Calculated properties

Crystal	Space group	measured	Functional	Result
orthorhombic FeSb4	C2221	-	r²SCAN shifted to the HSE06 gap	calculated energy difference ΔE (absorption onset minus band gap) 0.13 eV; photon energy at which the direct absorption coefficient reaches 10 μm⁻¹ 1.16 eV; optical absorption coefficient for vertical transitions at a wavelength of 589 nm 55 per μm; ideal solar cell efficiency for a 0.5 μm thick absorber with direct absorption only 25.5 %
orthorhombic Ca3Mg11	Immm	-	r²SCAN	partial DOS of Ca 3d states at EF per eV and Ca atom 0.82
trigonal KNiInF6	P-31c	-	r²SCAN+U	net magnetic moment μ 0.22 μB per atom
C4H8N2O5	Pnma	volume 9.21 Å³/atom (230 K, diffraction)	r²SCAN+rVV10	average volume per atom 8.4 Å³ per atom